Calculated properties

When EuLiPSe4 (Ama2) is measured, a = 10.559, b = 10.415, c = 6.492 Å (crystal structure refinement, on the paper's own axes). DFT-PBEsol predicts that EuLiPSe4 (No. 40) has an a of 9.643 Å, a cell parameter along the b axis of 9.727 Å and a lattice parameter c of 7.217 Å.

DFT-r2SCAN gives Sr_Mg in RuMgCaH6 (No. 216) (1 in 8) an a of 6.972 Å, an avg. dopant–NN distance (12 neighbors) of 2.584 Å and a relative change in volume per atom of 2.950 %.

DFT-r2SCAN predicts that Sr_Cs in VCs2Cl4Br2 (No. 139) (1 in 8) has an a of 7.310 Å, a lattice parameter c of 10.62 Å and a relative change in volume per atom of -0.693 %.

DFT-r2SCAN gives Sn4Rh3 (No. 166) an a of 4.108 Å, a lattice parameter c of 28.84 Å, a density of 9.258 g cm⁻³, a ⟨d_NN⟩ of 2.657 Å and a shortest interatomic distance of 2.615 Å.

DFT-r2SCAN predicts that Nb13PtB14 (C2) has an a of 11.70 Å, a cell parameter along the b axis of 8.799 Å and a lattice parameter c of 7.292 Å.

Experiment gives Cu3Pt (Pm-3m) a = 3.68 Å (cP4). DFT-r2SCAN gives Cu3Au-type Cu3Pt an a of 3.689 Å.

Experiment gives TlPS3 (Immm) a = 6.892, b = 7.932, c = 9.019 Å (diffraction, on the paper's own axes). DFT-HSE06 gives TlPS3 (No. 71) an a of 7.120 Å, a cell parameter along the b axis of 8.373 Å and a lattice parameter c of 9.111 Å.

DFT-HSE06 gives CuCs5Sb2 (No. 166) an a of 6.504 Å, a lattice parameter c of 29.83 Å, a density of 4.430 g cm⁻³, a ⟨d_NN⟩ of 3.379 Å and an average distance between Cs and its 8 nearest neighbours of 4.014 Å.

DFT-r2SCAN gives Hf_Co in C15 Co2Nb (No. 227) (1 in 16) an a of 6.764 Å, an avg. dopant–NN distance (6 neighbors) of 2.450 Å and a relative change in volume per atom of 4.078 %.

DFT-HSE06 predicts that Se_Zn in zinc silicate-II (1 in 12) has an a of 7.118 Å, a lattice parameter c of 6.483 Å and a relative change in volume per atom of 2.671 %.

DFT-r2SCAN gives ZnAu3Sc2Mg2 (No. 115) an a of 4.676 Å and a lattice parameter c of 6.640 Å.

In the lab, ZnPbF6 (R-3) shows a = 5.21, c = 14.15 Å. DFT-r2SCAN predicts that ZnPbF6 (R-3) has an a of 5.172 Å, a lattice parameter c of 14.32 Å, a density of 5.804 g cm⁻³, a ⟨d_NN⟩ of 2.022 Å and a shortest interatomic distance of 2.013 Å.

DFT-r2SCAN gives Ru2LaSi2N (No. 139) an a of 4.105 Å and a lattice parameter c of 11.42 Å.

DFT-r2SCAN gives Ti substituting for Sn in Ag2InSnTe4 (I-42m) (1 in 4) an a of 6.534 Å, a lattice parameter c of 12.95 Å, an avg. dopant–NN distance (4 neighbors) of 2.716 Å and a relative change in volume per atom of -1.678 %.

DFT-r2SCAN gives P_N in MAX-phase InZr2N (25% P) an a of 3.369 Å, a lattice parameter c of 14.99 Å, an avg. dopant–NN distance (6 neighbors) of 2.503 Å and a relative change in volume per atom of 5.371 %.

HSE06+D3 predicts that S_Cl (site 3 of 3) in Zn2Cl3Br (No. 25) (1 in 12) has an a of 3.716 Å, a cell parameter along the b axis of 3.790 Å, a lattice parameter c of 11.21 Å, an avg. dopant–NN distance (2 neighbors) of 2.306 Å and a relative change in volume per atom of 0.165 %.

DFT-r2SCAN gives Ta_Zr in AgAuZrMg (No. 216) (1 in 8) an a of 6.676 Å, an avg. dopant–NN distance (8 neighbors) of 2.810 Å and a relative change in volume per atom of -0.861 %.

DFT-r2SCAN gives Si_Ga in Ga2Ag3Sc2 (No. 12) (1 in 8) an a of 4.081 Å, a cell parameter along the b axis of 19.04 Å, a lattice parameter c of 3.259 Å, an avg. dopant–NN distance (11 neighbors) of 2.840 Å and a relative change in volume per atom of -0.413 %.

DFT-r2SCAN predicts that Sb_Se (site 2 of 5) in Hg8Cd2S5Se5 (No. 8) (20% Sb) has an a of 31.50 Å, a cell parameter along the b axis of 4.247 Å, a lattice parameter c of 8.455 Å, an avg. dopant–NN distance (4 neighbors) of 2.760 Å and a relative change in volume per atom of 1.423 %.

DFT-PBEsol gives a (0001) film of Al2Ti6O (about 9 Å thick (on the ordered crystal's own axes)) an a of 5.738 Å, a ⟨d_NN⟩ of 2.228 Å and an out-of-plane distance between the outermost atoms of 7.147 Å.

DFT-r2SCAN gives Te_Se in SnPb5S5Se (No. 156) (1 in 4) an a of 4.236 Å, a lattice parameter c of 20.88 Å, an avg. dopant–NN distance (6 neighbors) of 3.131 Å and a relative change in volume per atom of 0.804 %.

DFT-r2SCAN predicts that Si_Ga (9-fold site) in Ga4Pt6La (No. 187) (1 in 12) has an a of 7.293 Å, a lattice parameter c of 3.981 Å, an avg. dopant–NN distance (9 neighbors) of 2.535 Å and a relative change in volume per atom of -0.478 %.

DFT-PBEsol gives PtFe2Mn (No. 139) (remark: not the ground state) an a of 3.586 Å, a lattice parameter c of 7.948 Å, a density of 11.75 g cm⁻³, a ⟨d_NN⟩ of 2.536 Å and a shortest interatomic distance of 2.536 Å.

DFT-r2SCAN gives As_Se (3-fold site) in CdTlRbSe2 (No. 12) (1 in 12) (remark: doubtful) an a of 17.82 Å, a lattice parameter c of 9.850 Å and a relative change in volume per atom of -0.589 %.